DFT results

Formula & Space group & Case & Functional & Remark & Result & experimental value \\
\hline
Cs2TlAgF6 & Fm-3m & - & DFT (r2SCAN) & - & density 5.98 g/cm³; energy above competing phases -25 meV/atom; cohesive energy 3.48 eV/atom & - \\
Rb$_{2}$CaBeF$_{6}$ & Fm$\bar{3}$m & - & r2SCAN+rVV10 & - & formation energy -3.48 eV per atom & - \\
YRh$_{2}$GaB & Cmcm & - & DFT (r2SCAN) & - & formation energy -0.78 eV per atom & - \\
MgPtTe$_{2}$Br$_{2}$ & P$\bar{3}$m1 & - & hybrid DFT (HSE06) & - & calculated band gap 0.00 eV & - \\
TaNbCl2F6 & C2 & - & r2SCAN+rVV10 & - & formation energy -2.88 eV per atom & - \\
La$_{2}$Be$_{2}$TiO$_{7}$ & P2$_{1}$ & - & DFT (r2SCAN) & - & density 5.02 g/cm³; energy above competing phases 103 meV/atom; cohesive energy 6.68 eV/atom & - \\
Sc(SO$_{4}$)Cl & P4/nmm & - & r2SCAN+rVV10 & - & formation energy -2.32 eV per atom & - \\
Rh3IrAl4 & I4/mmm & - & DFT (r2SCAN) & - & density 9.53 g/cm³; energy above competing phases 0 meV/atom; cohesive energy 5.86 eV/atom; states at Fermi level 0.25 per eV per atom & - \\
Na2Pd2PtS4 & Immm & - & r2SCAN+rVV10 & - & volume 18.2 Å³ per atom & - \\
perovskite iron titanium trioxide & Pnma & - & r2SCAN+U & - & formation energy -2.52 eV per atom & FeTiO3 (ilmenite, R-3): formation enthalpy = -288.5 kcal/mol, or -2.502 eV/atom \\
RbLaCu$_{2}$O$_{4}$ & P4/mmm & - & DFT (r2SCAN) & - & largest atomic moment 0.46 μB; magnetisation 0.00 T; lead of parallel spins over the best other order -33 meV per magnetic atom & - \\
Eu$_{2}$Ir$_{5}$P$_{2}$ & R$\bar{3}$m & - & DFT (r2SCAN) & - & shear modulus 89 GPa; Young's modulus 229 GPa & - \\
UPtAs & P63/mmc & - & DFT (r2SCAN) & - & net magnetic moment 0.00 μB per atom & - \\
Li$_{3}$Co$_{2}$RuO$_{6}$ & C2 & - & r2SCAN+U & the magnetic order is undecided & largest atomic moment 2.63 μB; magnetisation 0.00 T; lead of parallel spins over the best other order -27 meV per magnetic atom & - \\
Zr$_{7}$As$_{3}$ & P6$_{3}$mc & no spin & DFT-PBE & - & volume 20.6 Å³ per atom & - \\
CaAg & Pm$\bar{3}$m & - & DFT (r2SCAN) & - & formation energy -0.28 eV per atom & CaAg (Cmcm): formation enthalpy = -56 kJ/mol (by solution calorimetry) \\